First-principles data

formula  symmetry  system  method  remark  result  measured
Al2AsSb  R3m  +1.6% biaxial strain in the (0001) plane  PBE+D3  doubtful: it includes the strain energy of another functional's geometry  energy relative to the unstrained cell 9.828 meV/atom  -
Pd  Fm-3m  -  r2SCAN+SOC  -  density of states within about 0.2 eV of the Fermi level 2.123 states/eV per atom; mean Fermi velocity 2.894 10⁵ m/s  -
Fe4NiBi2  I4/mcm  -  PBE  -  lattice constant a 10.28 Å; lattice constant c 4.478 Å  -
cinnabar-type CdTe  P3221  -  PET-OMat-S (machine-learned potential)  -  volume 32 Å³/atom  CdTe (F-43m): volume 34.01 Å³/atom (diffraction)
IrNi7Si4  P-3m1  -  PBE  -  volume 11 Å³/atom  -
RhFe  Pm-3m  on the lattice of CoFe  PW91  -  calculated band gap 0.0 eV  -
AlBN2  R3m  -  HSEsol  -  calculated smallest direct gap 5.196 eV  -
VPtNi  Imm2  +2% uniaxial strain along [100]  PBEsol  -  calculated band gap 0.0 eV  -
lanthanum trifluoride  Pm-3m  -  HSEsol  -  calculated smallest direct gap 8.812 eV  LaF3 (P-3c1): optical gap 10.1 eV (295 K, synchrotron VUV absorption edge)
hexagonal close-packed magnesium metal  -  at 3 GPa  PBE  -  calculated band gap 0.0 eV  Mg (P63/mmc) at ambient pressure: band gap 0 eV (a metal, no gap)
Be3ZnO4  I-42m  -  PBEsol  -  lattice constant a 4.026 Å; lattice constant c 7.854 Å; density 4.080 g/cm³; mean distance to the nearest neighbour 1.696 Å; shortest distance from O to its first shell of neighbours 1.655 Å; longest distance from O to its first shell of neighbours 1.685 Å  -
NiCuIn3  P3m1  -1.5% uniaxial strain along [1-100]  PET-OMat-S (machine-learned potential)  -  volume 19 Å³/atom  -
NaLiFeO2  Cmc2_1  -  r2SCAN  -  magnetic moment 0.8 μB/atom  -
cinnabar (mercuric sulfide)  -  -  PBE+D3(BJ)  doubtful  lattice constant a 4.165 Å  a = 4.149, c = 9.495 Å (α, cinnabar)
NiIn2TiO6  P-6m2  -  PET-OMat-S (machine-learned potential)  -  bulk modulus 155 GPa  -
NaGaS2  I-42d  -  PBEsol  -  density 2.903 g/cm³; mean distance to the nearest neighbour 2.398 Å; lattice constant a 6.334 Å; lattice constant c 8.946 Å; mean distance from the Ga site to its 6 nearest neighbours 2.809 Å  -
Nb4As3P  Cm  -  PBEsol  -  calculated band gap 0.0 eV  -
chalcopyrite zinc germanium arsenide  I-42d  -  PBE  -  elastic constant C44 47.48 GPa; Poisson's ratio (Hill average) 0.243; longitudinal speed of sound in a polycrystal 4.620 km/s; transverse speed of sound in a polycrystal 2.692 km/s; elastic Debye temperature 310.3 K  transverse speed of sound 2.73 km/s, Debye temperature 263 K (from elastic constants)
Ge3Si5  Pm  -0.8% uniaxial strain along [100]  PBE  -  lattice constant a 6.748 Å; lattice constant b 3.936 Å; lattice constant c 12.98 Å; density 3.452 g/cm³; mean distance to the nearest neighbour 2.392 Å; shortest distance from Ge to its first shell of neighbours 2.391 Å  -
LiCuBr2  P-4m2  +1.5% biaxial strain in the (001) plane  PBE+D3(BJ)  -  volume 22 Å³/atom  -
YSc2GaN4  I4/mmm  -  r2SCAN+D3(BJ)  -  hole mass (harmonic mean over directions) 0.428 m_e; shear modulus (Hill average) 130.3 GPa; Young's modulus (Hill average) 321.4 GPa; elastic constant C11 341.3 GPa; elastic constant C12 91.70 GPa  -
SiGe  R-3m  +0.75% biaxial strain in the (0001) plane  optB88-vdW  -  energy relative to the unstrained cell 1.356 meV/atom; mean in-plane stress, positive in tension 1.292 GPa  -
KLiTa2O6  R3  -  PBEsol  doubtful  hole mass (harmonic mean over directions) 1.943 m_e  -
InGaS2  P-6m2  -  LDA  -  formation energy -0.6 eV/atom  -